DFT results

the scandium indium aluminum nitride ScInAl₂N₄ (I4̄) was studied in LDA (remark: doubtful: it includes the strain energy of another functional's geometry), where its formation energy equals -1.35 eV/atom. Within PBEsol, Sn₃SeTe₂ (P3̄m1) is found to have a volume per atom of 29.2 A^3/atom. ordered AlP₀.₅As₀.₅ (R3m) was studied in PBEsol, where its elastic stiffness coefficient c13 equals 42.20 GPa, its elastic stiffness coefficient c33 equals 153.3 GPa, its elastic stiffness coefficient c44 equals 37.35 GPa, its Poisson's ratio (Voigt–Reuss–Hill average) equals 0.272, its calculated Vickers hardness (empirical relation) equals 6.417 GPa and its speed of sound (longitudinal, polycrystalline) equals 6.652 km/s. the lithium vanadium oxide LiV₂O₄ (P2₁/m) (uniaxially strained by -4.5% along [001]) was studied in PBE+rVV10L, where its DOS within ~0.4 eV of EF equals 0.516 states/eV per atom, its spin polarization near the Fermi level equals 92.46 % and its largest single-site spin moment (m_max) equals 1.391 μB. the lanthanum nickel germanide LaNi₂Ge₂ (I4/mmm) (uniaxially strained by -0.5% along [001]) was studied in PET-OMat-S (machine-learned potential), where its lowest q = 0 optical phonon frequency ν_opt (minus sign if imaginary) equals 50.70 cm^-1. AlGaNP (P3m1) (uniaxially strained by +2% along [0001]) was studied in LDA, where its lowest q = 0 optical phonon frequency ν_opt (minus sign if imaginary) equals 123.0 cm^-1. Within SevenNet-0 (machine-learned potential), the magnesium zinc oxide Mg₂ZnO₃ (I4/mmm) (uniaxially strained by +1.6% along [100]) is found to have a lowest q = 0 optical phonon frequency ν_opt (minus sign if imaginary) of 147.9 cm^-1. NaCl-type cerium antimonide (+2% (001) biaxial strain) was studied in PBEsol, where its net spin moment equals 0.40 Bohr magnetons per atom. Experimentally, unstrained CeSb (field-aligned paramagnetic phase above the 1/3 plateau, Fm-3m) has a saturation moment per atom of 1 μB (single crystal, SQUID magnetometry). Cs₃Cl₂Br (P6̄m2) was studied in PET-MAD-S 1.6 (machine-learned potential), where its lowest q = 0 optical phonon frequency ν_opt (minus sign if imaginary) equals 35.91 cm^-1. Within LDA, InB₅N₄P₂ (P3m1) (at the lattice parameters of GaB₅N₄P₂) is found to have a DOS within ~0.4 eV of EF of 0.296 states/eV per atom. Within r2SCAN+rVV10, SnHfSSe₃ (P3m1) is found to have a hole eff. mass (directional harmonic avg.) of 0.294 m₀. Within CHGNet 0.3.0 (machine-learned potential), calcite-type titanium borate is found to have a volume per atom of 9.6 A^3/atom. In the lab, TiBO3 (R-3c) shows a volume of 9.42 Å³/atom (diffraction). the iridium platinum nickel silicide IrPtNi₂Si₄ (Pm) was studied in TPSS, where its DOS within ~0.2 eV of EF equals 0.236 states/eV per atom. InAgZr2O6 (I-42m) (on the lattice of InAgTi2O6) was studied in PBE, where its calculated energy gap equals 1.41 eV. Within PBEsol, 4H-zinc sulfide (P6₃mc) (initialized in form 1 of P63mc) is found to have a calculated minimum direct band gap of 1.893 eV. In experiments on it, the band gap is 3.85 eV (4H). the nickel telluride Ni₃Te₂ (P2₁/m) (-0.5% (001) biaxial strain) was studied in rSCAN, where its DOS within ~0.2 eV of EF equals 0.756 states/eV per atom. the scandium indium yttrium nitride ScIn₂YN₄ (P3m1) (-3% (112̄0) biaxial strain) was studied in HSE06, where its calculated energy gap equals 1.71 eV. Within PET-OMAD-S+D3(BJ) (machine-learned potential), BiSbSeTe₂ (R3m) ((0001) biaxial strain, ε∥ = +1.5%, ε⊥ = 0) is found to have an E(ε) − E(0) of 3.899 meV atom⁻¹ and an average in-plane normal stress (+ tensile, − compressive) of 1.415 GPa. Within MEAM (force field), CsCl-type AlPt (-1.5% (001) biaxial strain) (remark: without LO-TO splitting) is found to have an ω_max(Γ) of 356 cm^-1. RuIr intermetallic (Pm3̄m) was studied in PBE, where its formation energy equals 0.60 eV/atom. Within PBEsol, MnPb₄S₂Te₃ (C2/m) (+1% (001) biaxial strain) is found to have a largest single-site spin moment (m_max) of 4.205 μB, an E(ε) − E(0) of 1.352 meV atom⁻¹ and an average in-plane normal stress (+ tensile, − compressive) of 0.832 GPa. Within PET-MAD-S 1.6 (machine-learned potential), YSc2F9 (Cmmm) is found to have a volume per atom of 17.8 A^3/atom. the platinum oxide Pt₂O (P3̄m1) was studied in LDA (remark: doubtful), where its DOS within ~0.2 eV of EF equals 0.277 states/eV per atom. BaLaAlO4 (I4mm) was studied in LDA, where its calculated minimum direct band gap equals 2.736 eV. Within vdW-DF, CaCu5-type LaNi5 (P6/mmm) (at 4 GPa) (remark: doubtful: the smearing may have much effect on the result) is found to have a net spin moment of 0.16 Bohr magnetons per atom. Within GFN1-xTB (tight binding), 15R-SiC (R3m) (+0.5% biaxial strain in the (0001) plane) is found to have an effective mass of electrons of 0.56 m₀. In experiments on unstrained SiC (15R, R3m), the electron mass is 1 m_e. Within LDA, the yttrium scandium indium nitride Y₂Sc₄InN₇ (Cm) (uniaxially strained by -2.25% along [100]) is found to have an effective mass of electrons of 0.35 m₀. Within PET-OMat-S+D3(BJ) (machine-learned potential), InGa2Al3N6 (P3m1) (-0.8% biaxial strain in the (10-10) plane) is found to have an E(ε) − E(0) of 1.673 meV atom⁻¹ and an average in-plane normal stress (+ tensile, − compressive) of -2.951 GPa. CdI2-type hafnium disulfide (uniaxially strained by -1% along [11̄00]) was studied in GW (G0W0@LDA), where its calculated minimum direct band gap equals 2.801 eV. the scandium tantalum chloride ScTaCl₈ (P2) (+2% (001) biaxial strain) was studied in PBE+D3(BJ) (remark: doubtful), where its volume per atom equals 27.5 A^3/atom. A sheet of In6Se5S (+2.4% biaxial strain in its plane) was studied in LDA, where its E(ε) − E(0) equals 8.848 meV atom⁻¹ and its average in-plane stress (tensile positive) equals 1.645 N/m. the cadmium tin lead chloride CdSnPbCl₆ (P312) was studied in PBE (remark: doubtful), where its hole eff. mass (directional harmonic avg.) equals 0.877 m₀.